DFT results

L21 Ni2MnAl | PBE | enthalpy of formation: -0.39 eV per atom [experiment: Ni2MnAl (alloy, Pm-3m): formation enthalpy -128 kJ/mol (high-temperature direct reaction calorimetry)]
hexagonal Cr2IrN [P-6m2, #187] | r2SCAN | enthalpy of formation: -0.47 eV per atom
rhombohedral GdHO [R-3m, #166] | r2SCAN | enthalpy of formation: -2.40 eV per atom
monoclinic RbMn2P2H [C2/m, #12] | r2SCAN | enthalpy of formation: -0.58 eV per atom
NaLiTe [F-43m] | r2SCAN+rVV10 | enthalpy of formation: -1.09 eV per atom
Cs3OI [Pm-3m] | r2SCAN | enthalpy of formation: -1.38 eV per atom
tetragonal LiCd2InTe4 [I-42m, #121] | r2SCAN+rVV10 | enthalpy of formation: -0.63 eV per atom
cubic Ba2HoAuO6 [Fm-3m, #225] | PBE | enthalpy of formation: -2.09 eV per atom
Sc4C3 [I-43d] | r2SCAN | enthalpy of formation: -0.64 eV per atom
triclinic NiCoF6 [P-1, #2] | r2SCAN+U | enthalpy of formation: -1.98 eV per atom
tetragonal Zr2FeNiSb2 [I-42d, #122] | r2SCAN+rVV10 | enthalpy of formation: -0.69 eV per atom
tetragonal K3Mn2P2F [P4/nmm, #129] | r2SCAN | enthalpy of formation: -1.19 eV per atom